Task: estimate the N12 result for the scandium silver sulfide Sc5AgS8 (F-43m, no. 216).
Answer: volume 21.1 Å³/atom

Task: estimate the vdW-DF-cx result for a Cd-for-Pd substitution (CdPd) (site 4 of 5) in Mg3Pd12Ga intermetallic (P4/mmm, no. 123) (1 of 24 replaced).
Answer: density of electronic states g(E) within roughly 0.4 eV on either side of the Fermi level 0.733 states/eV per atom

Q: What does r²SCAN give for In2Ga4P3As3 (P1)?
A: The volume is 23.2 Å³/atom.

Q: What does HSE06 give for the (10-10) surface of Y2PtAs2 (P63mc) (14.7 Å film)?
A: The density of electronic states g(E) within roughly 0.2 eV on either side of the Fermi level is 0.355 states/eV per atom.

Q: What does PBEsol give for the (100) surface of MgZrRh intermetallic (P4/nmm, no. 129) (13.0 Å thick film)?
A: The surface energy is 1.95 J m⁻².

Task: estimate the r²SCAN result for the neutral Al vacancy (VAl) (next to 8 Al and 4 Ti) in HfGa2-type TiAl2 (Ti-rich limit, 24-atom supercell).
Answer: energy of formation 1.39 eV

Task: estimate the r2SCAN-L result for a neutral Cu-on-Au antisite in AuCu3 (P63/mmc) (24-atom cell, Au-rich) (remark: doubtful: it includes the strain energy of another functional's geometry).
Answer: energy of formation 0.16 eV

Task: estimate the LDA result for the barium tin sulfide BaSnS3 (Pnma, no. 62) (remark: doubtful: it includes the strain energy of another functional's geometry).
Answer: heat of formation -1.38 eV atom⁻¹

Q: What does PBEsol give for a Si-for-Al substitution (SiAl) (14-fold site) in LaCr4Al8 intermetallic (C2/m, no. 12) (1 of 16 replaced) (remark: doubtful)?
A: The total magnetization of the cell is 3.515 μB and the maximum spin magnetic moment on a single atom is 0.907 μB.

Q: What does r2SCAN+rVV10 give for Cs2FeNiC6N6 (Fm-3m, no. 225)?
A: The maximum spin magnetic moment on a single atom is 1.707 μB.

Task: estimate the HSE06 result for the (100) surface of AuAg2 intermetallic (Immm, no. 71) (10.0 Å thick film).
Answer: electron work function 4.35 eV

Q: What does HSE06 give for a (100) surface slab of lanthanum tantalum germanide LaTaGe (with a thickness of about 8 Å, orientation given in the ordered crystal's own axes) (remark: doubtful: this k-mesh is coarse for a metal)?
A: The electron work function is 3.34 eV.

Task: estimate the r2SCAN+SOC result for Pb substituting for In in Mg3Au2In (Pmc21) (1 in 4) (remark: doubtful: it includes the strain energy of another functional's geometry).
Answer: substitution energy E_sub 0.49 eV

Q: What does PBEsol give for SbGaO3 (Cm, no. 8)?
A: The volume is 12.9 Å³/atom.

Task: estimate the r²SCAN result for PtAgHg3Cu3 intermetallic (Pmmm, no. 47).
Answer: density of electronic states g(E) within roughly 0.4 eV on either side of the Fermi level 0.300 states/eV per atom

Task: estimate the r2SCAN0 result for a Ti-for-Sb substitution (TiSb) in tetradymite-type Sb2SeTe2 (1 of 14 replaced) (remark: doubtful).
Answer: theoretical largest Eg near the Fermi energy 0.762 eV, theoretical energy gap between occupied and unoccupied states 0.762 eV and total magnetization of the cell 1 μB
Experimentally, undoped Sb2SeTe2 (R-3m) has a band gap of 0.34 eV (296 K, optical transmission).

Task: estimate the PBEsol result for LuAlH5F (I4mm, no. 107).
Answer: volume 13.6 Å³/atom

Q: What does optPBE-vdW give for a (110) film of Cr3Pd2 (about 8 Å thick, with Ta for the outermost Cr)?
A: The electron work function is 4.75 eV.

Q: What does PET-MAD-S 1.6 (machine-learned potential) give for Hf10Zn4AlGa intermetallic (Cmmm, no. 65)?
A: The heat of formation is -0.23 eV atom⁻¹.

Task: estimate the r2SCAN+rVV10 result for an Au-for-Pd substitution (AuPd) in Hf2FePdCu2Al2 (Pmm2, no. 25) (1 of 4 replaced) (remark: doubtful: it includes the strain energy of another functional's geometry).
Answer: substitution energy E_sub 0.52 eV

Q: What does r2SCAN+rVV10 give for a Cr-for-vanadium substitution (Cr_V) in VNbCSn (P-3m1, no. 164) (1 of 8 replaced) (remark: doubtful)?
A: The substitution energy E_sub is 0.93 eV.

Task: estimate the PBEsol+D3(BJ) result for Au substituting for Ag in RbK2Ag3Sb2 (R-3m) (1 in 12) (remark: doubtful: it includes the strain energy of another functional's geometry).
Answer: substitution energy E_sub -0.29 eV

Q: What does BEEF-vdW give for a neutral Te vacancy (next to 4 Bi and 2 In) in InBi3Te4 (I4/mmm) (40-atom cell) (remark: doubtful)?
A: The density of electronic states g(E) within roughly 0.4 eV on either side of the Fermi level is 0.425 states/eV per atom.

Task: estimate the mTASK result for the neutral As vacancy (VAs) (site 2 of 2) in MnHfAs2O8 (I-4m2, no. 119) (36-atom supercell) (remark: not the ground state; doubtful).
Answer: total magnetization of the cell 10 μB and maximum spin magnetic moment on a single atom 4.538 μB

Task: estimate the PET-OMat-S (machine-learned potential) result for neutral antisite Cd on the Te sublattice (CdTe) in Cd4S2SeTe (Amm2, no. 38) (32-site supercell, all Δμ = 0 relative to the elemental phases).
Answer: energy of formation 2.68 eV

Task: estimate the r2SCAN+rVV10 result for a Ta-for-Mo substitution (TaMo) in MoPd6Al intermetallic (P4/mmm, no. 123) (1 of 4 replaced).
Answer: density of electronic states g(E) within roughly 0.4 eV on either side of the Fermi level 0.455 states/eV per atom, spin polarization P close to the Fermi level 38.78 %, total magnetization of the cell 3.822 μB and maximum spin magnetic moment on a single atom 1.202 μB

Task: estimate the HLE17 result for K4AuBr2Cl (P2/m) (remark: doubtful).
Answer: harmonic mean of the directional hole effective masses 2.542 m0

Q: What does rVV10 give for an Al-for-B substitution (AlB) in Tl3BS3 (P2_1/m, no. 11) (1 of 4 replaced)?
A: The substitution energy E_sub is -0.87 eV.

Q: What does PET-OMAD-S (machine-learned potential) give for a Ta-for-Hf substitution (TaHf) in HfRhPtAl intermetallic (I-4m2, no. 119) (1 of 8 replaced)?
A: The substitution energy E_sub is 1.11 eV.

Task: estimate the optPBE-vdW result for the (010) surface of Ba2AlSiP (P21/m) (13.0 Å film) (remark: doubtful: it includes the strain energy of another functional's geometry).
Answer: surface energy 0.80 J m⁻²

Task: estimate the GW (G0W0@r2SCAN) result for neutral antisite Nb on the Te sublattice (NbTe) in Rb3NbSe3Te (R3m, no. 160) (32-atom supercell).
Answer: theoretical largest Eg near the Fermi energy 1.766 eV and theoretical energy gap between occupied and unoccupied states 1.766 eV

Q: What does HSE06 give for the barium nickel oxide BaNiO3 (P6_3mc, no. 186)?
A: The theoretical largest Eg near the Fermi energy is 3.336 eV and the theoretical energy gap between occupied and unoccupied states is 3.336 eV.